Simulation summary

When HfNbC2 in P4/mmm (under biaxial strain of -1.6% in the (100) plane) is calculated with r²SCAN, the cell volume per atom is 12 Å3/atom. When In3Ga2AlN6 in P3m1 is calculated with GGA-PBEsol, the cell volume per atom is 13 Å3/atom. When SrB6 in Pm-3m (-2.4% axial strain in the [110] direction) is calculated with GGA-PBEsol, the cell volume per atom is 10 Å3/atom. When Ni4Si3Ge in Pm is calculated with PET-MAD-S 1.6 (machine-learned potential), the cell volume per atom is 12 Å3/atom. When bcc Ru is calculated with GGA-PBE, the cell volume per atom is 14 Å3/atom. In experiments on Ru (P63/mmc), the volume is 13.57 Å³/atom (diffraction). When Al3AsSb2 in Imm2 is calculated with GGA-PBEsol, the cell volume per atom is 27 Å3/atom. We ran r²SCAN on HfMoO4 in P21 and found that its cell volume per atom is 11 Å3/atom. We ran GGA-PBEsol on Hf3SiO8 in Immm (Immm order) and found that its cell volume per atom is 11 Å3/atom. We ran GGA-PBEsol on ordered Ge0.5Sn0.25Si0.25O2 in Pm (under biaxial strain of +1% in the (001) plane) and found that its cell volume per atom is 10 Å3/atom. When PdCuNiSn in F-43m (at 7.5 GPa) is calculated with GGA-PBEsol, the cell volume per atom is 14 Å3/atom. We ran GGA-PBE on Ba3Zr2SnO9 in Cmmm and found that its cell volume per atom is 15 Å3/atom. When L12 Ni3Fe is calculated with LAK, the cell volume per atom is 11 Å3/atom. As measured, it has a volume of 11.14 Å³/atom (diffraction). We ran PET-MAD-S 1.6+D3(BJ) (machine-learned potential) on ordered Cd0.5Zn0.5S in R3m and found that its cell volume per atom is 22 Å3/atom. When CoNiSi2 in Pmn21 (under biaxial strain of +2% in the (001) plane) is calculated with GFN1-xTB (tight binding), the cell volume per atom is 13 Å3/atom. When BaPd2P2 in P4/mmm is calculated with GGA-PBEsol, the cell volume per atom is 20 Å3/atom. When CaMnO3 in Pnma (spins alternating (110) planes) is calculated with r²SCAN, the cell volume per atom is 10 Å3/atom. When ordered Si0.5Sn0.5 in P3m1 is calculated with optB88-vdW, the cell volume per atom is 28 Å3/atom. When ordered Sn1.5Ge0.5C in P3m1 (under biaxial strain of -2.4% in the (0001) plane) is calculated with revPBE+D3(BJ), the cell volume per atom is 19 Å3/atom. We ran GGA-PBEsol on rock-salt NbC in Fm-3m and found that its cell volume per atom is 11 Å3/atom. In experiments on it, the volume is 11.16 Å³/atom (diffraction). When rock-salt GeSe in Fm-3m is calculated with GGA-PBEsol, the cell volume per atom is 22 Å3/atom. Measurements on GeSe (Pnma) find a volume of 22.57 Å³/atom (diffraction). We ran GGA-PBE on IrCo3Si4 in R3 (under biaxial strain of -1% in the (0001) plane) and found that its cell volume per atom is 11 Å3/atom. When tetragonal YC2 in I4/mmm is calculated with rev-vdW-DF2, the cell volume per atom is 14 Å3/atom. When it is measured, the volume is 13.95 Å³/atom (diffraction). When Pd in Fm-3m is calculated with GGA-PBEsol, the cell volume per atom is 15 Å3/atom. Experiment gives Pd (Fm-3m) a volume of 14.75 Å³/atom (diffraction). When Ca2V2Ta2O9 in P-3c1 is calculated with PBE+U, the cell volume per atom is 13 Å3/atom. We ran MACE-MPA-0 (machine-learned potential) on ordered Mg0.5Zn0.5SnO3 in Cm and found that its cell volume per atom is 13 Å3/atom. When BeLa2Sb2Te in P-6m2 is calculated with PET-OMat-S (machine-learned potential), the cell volume per atom is 39 Å3/atom. When Na3OCl in Pm-3m is calculated with PBEsol+D3(BJ), the cell volume per atom is 17 Å3/atom. When it is measured, the volume is 18.18 Å³/atom (diffraction). We ran GGA-PBEsol on NiAs-type CrTe (under biaxial strain of -3% in the (0001) plane) and found that its cell volume per atom is 20 Å3/atom. Experimentally, unstrained CrTe (P63/mmc) has a volume of 21.31 Å³/atom (diffraction). When Pd3PtNi8 in C2/m is calculated with MACE-MPA-0 (machine-learned potential), the cell volume per atom is 13 Å3/atom. When MgZn2O3 in C2221 is calculated with GGA-PBE, the cell volume per atom is 12 Å3/atom. When Chevrel-phase Mo6TlSe8 is calculated with GGA-PBEsol, the cell volume per atom is 21 Å3/atom. We ran MACE-MPA-0+D3(BJ) (machine-learned potential) on YSc6N7 in C2/m (under biaxial strain of -2% in the (010) plane) and found that its cell volume per atom is 11 Å3/atom.